zincblende cadmium monosulfide (F-43m), +0.75% uniaxial deformation along [111] | vdW-DF2 | volume 28.1 Å³ per atom [lab value: unstrained CdS (F-43m): volume 24.81 Å³/atom (diffraction)]
CdRuBaH6 (Cm) | rev-vdW-DF2 | formation energy -0.26 eV per atom
Cr2CaAs2 (P-3m1) | PET-OMat-S (machine-learned potential) (remark: not the ground state) | lowest optical phonon at the zone centre (negative if imaginary) 102.3 cm⁻¹
Ga5As3Sb2 (I-4m2), on the lattice of In5As3Sb2 | hybrid DFT (HSE06) | calculated band gap 0.00 eV [lab value: GaAs0.6Sb0.4 (alloy, F-43m): band gap 0.95 eV (298 K, E0 transition; flash-evaporated films and bulk samples, optical measurement)]
CdCu2GeSe2S2 (P1) | vdW-DF-C09 | energy of mixing from Cu2CdGeSe4 and Cu2CdGeS4 in the I-4 structure -0.178 meV/atom
Mg3Mn2FePt6 (Cmmm) | DFT (r2SCAN) (remark: not the ground state) | density 12.91 g/cm³ | mean distance to the nearest neighbour 2.691 Å | lattice constant a 4.138 Å | lattice constant b 12.39 Å | lattice constant c 7.069 Å | mean distance from Fe to its 12 nearest neighbours 2.756 Å
GaZnAsO (Pca21) | AK13 | mean electron effective mass 0.16 electron masses
Zr3S2Se4 (R3), uniaxial [0001] strain of +2%, laterally clamped | HSE06+D3 (remark: without LO-TO splitting) | highest zone-center phonon frequency 313 cm⁻¹